Within DFT-r2SCAN, NbMoIr6 (P-6m2) (+0.8% uniaxial strain along [1-100]) is found to have an average transverse strain of -0.184 %. CsNaI2O6 (No. 6) was studied in LMBJ, where its conduction-band effective mass equals 0.69 mₑ. Within OFR2, Mn4ZnGaN2 (No. 187) is found to have a magnetization M of 1.20 Bohr magnetons per atom. MnCo7 (P-6m2) was studied in HSEsol, where its N(E) within ~0.2 eV of E_F equals 0.294 states/eV per atom, its spin polarization ratio near the Fermi energy equals -35.31 % and its largest on-site spin moment equals 3.625 μB. Within HISS, NbO2 (niobium dioxide) (No. 141) is found to have a cell volume per atom of 11.6 Å³ per atom. Experimentally, NbO2 (I41/a) has a volume of 11.71 Å³/atom (diffraction). C6H15N3O7 (No. 4) (under 1 GPa) was studied in rVV10, where its cell volume per atom equals 8.1 Å³ per atom. Experiment gives C6H15N3O7 (P21) at ambient pressure a volume of 8.83 Å³/atom (293 K, diffraction). Within DFT-PBEsol, H2TaNbO6 (R3) is found to have a conduction-band effective mass of 0.62 mₑ. Ir4CoAl5 (No. 123) ((001)-plane biaxial strain: +2.4%) was studied in DFT-PBEsol, where its magnetization M equals 0.04 Bohr magnetons per atom. LaSF (P4/nmm) (+0.5% biaxial strain in the (001) plane) was studied in DFT-PBEsol, where its min. optical phonon freq. at Γ (imag. as negative) equals 89.62 cm⁻¹, its relative permittivity ε_r (electronic contribution, averaged over directions) equals 5.790 and its isotropically averaged refractive index n(λ → ∞) equals 2.406. In the lab, unstrained LaSF (P4/nmm) shows a refractive index of 2.06 (at 589 nm, middle principal value). Ag2SbGaTe4 (No. 42) was studied in DFT-r2SCAN, where its theoretical energy gap equals 0.00 eV. LaPdAs (No. 109) was studied in DFT-HSE06 (remark: without LO-TO splitting), where its maximum zone-center phonon frequency (no LO-TO splitting) equals 232 cm⁻¹. Within MACE-MPA-0 (machine-learned potential), KLi2LaBr6 (No. 146) is found to have a cell volume per atom of 31.5 Å³ per atom.